Computed values

bismuth magnesium titanium oxide Bi2MgTiO6 (P21/c, no. 14) / DFT-r2SCAN / net spin moment: 0.00 μB/atom
intermetallic NiPt (R-3m, no. 166) / DFT-PBE / largest site-resolved magnetic moment: 0.82 μB / magnetic polarization J: 0.44 T / Fermi-level spin polarization magnitude: 72 % / E(lowest non-FM order) − E(FM): 56 meV per magnetic atom [experiment: Ni0.5Pt0.5 (alloy, Fm-3m): ordered moment 0.28 μB (for Ni, magnetic diffuse neutron scattering), saturation moment per atom 0.22 μB (average moment per atom)]